{"compound": "rhombohedral Sr2PtPd3", "space_group": "R-3m", "method": "PBEsol", "remark": "without LO-TO splitting", "highest optical phonon frequency at Γ [cm^-1]": 221}
{"compound": "orthorhombic AgAuSn8", "space_group": "C222", "method": "r²SCAN+SOC", "atomic volume [A^3/atom]": 25.6}
{"compound": "Ni2SiO4", "space_group": "Fd-3m", "system": "-1.6% biaxial strain in the (110) plane", "lab value": "unstrained Ni2SiO4 (spinel, Fd-3m): highest zone-centre phonon = 849 cm⁻¹ (Raman)", "method": "rigid-ion Morse (force field)", "remark": "without LO-TO splitting", "highest optical phonon frequency at Γ [cm^-1]": 915}
{"compound": "tetragonal Mg4RhCu3", "space_group": "P4/mmm", "method": "PBEsol", "ΔHf [eV atom⁻¹]": -0.16}